Computed values

SevenNet-l3i5 (machine-learned potential) run on Li2BiSbTe4 in Pmma finished: ΔEf = -0.41 eV per atom
DFT (r2SCAN) run on Co3Mo in P-6m2, at the lattice parameters of MoRu3 finished: DOS near EF (about ±0.2 eV) = 1.029 states/eV per atom, mean Fermi velocity ⟨vF⟩ = 2.802 10⁵ m/s, spin polarization ratio near the Fermi energy = -50.57 %, maximum local spin moment = 2.012 μB
DFT (PBE) run on Hg3SSeTe in P3m1, -0.8% biaxial strain in the (0001) plane finished: lattice constant a = 4.426 Å, unit-cell parameter c = 11.02 Å, density = 7.462 g/cm3, ⟨dNN⟩ = 2.676 Å, smallest first-neighbour distance of tellurium = 2.818 Å, maximum first-shell Te–neighbour separation r_max = 2.855 Å
PET-OMAD-S (machine-learned potential) run on CdZnS2 in P3m1 finished: c44 = 19.83 GPa
DFT (LDA) run on O3-type sodium cobalt oxide, uniaxial strain ε = +3% along [1-100] finished: elastic strain energy = 7.229 meV per atom, stress along the uniaxial loading direction (positive for tension) = 8.806 GPa
MACE-MPA-0 (machine-learned potential) run on Hg6PbS7 in R3m finished: atomic volume = 28.3 Å³ per atom
RPBE run on CNVW in R3m finished: calculated bandgap = 0.00 eV
GLLB-SC run on Al5As6Ga in Pmm2, +3% equibiaxial strain in (001) finished: CBM effective mass = 0.18 m0
SCAN run on Al7Ni in P-6m2, +0.75% equibiaxial strain in (0001) finished: DOS near EF (about ±0.2 eV) = 0.382 states/eV per atom
PBE+U run on CoO8W2Zn2 in C2/c finished: lattice constant a = 19.43 Å, lattice constant b = 5.870 Å, unit-cell parameter c = 5.372 Å, lattice angle β of the conventional cell = 90.70 deg
rev-vdW-DF2 run on boron arsenide in P-6m2 (remark: doubtful) finished: unit-cell parameter c = 7.384 Å
DFT (r2SCAN) run on HfSi6TiW in P2 finished: atomic volume = 14.4 Å³ per atom
DFT (PBE) run on LiBi in P4/mmm, at 2 GPa finished: lowest optical-branch frequency at the BZ center (negative for an imaginary mode) = 203.7 cm⁻¹
GFN1-xTB (tight binding) run on 2H-WSSe in P63mc, +1.5% shear strain between [1-100] and [11-20] (remark: without LO-TO splitting) finished: highest phonon wavenumber at q = 0 (without LO–TO splitting) = 419 cm⁻¹ [observed: WSSe (Janus 2H-type monolayer, P3m1): highest zone-centre phonon 420 cm⁻¹ (monolayer, 298 K, Raman)]
DFT (PBE) run on ScBi2FeO6 in R3, -2% biaxial strain in the (0001) plane finished: strain along the (0001) plane normal = 1.497 %
DFT (r2SCAN) run on Ge3O8Si in C2, +1% equibiaxial strain in (001) finished: calculated bandgap = 4.46 eV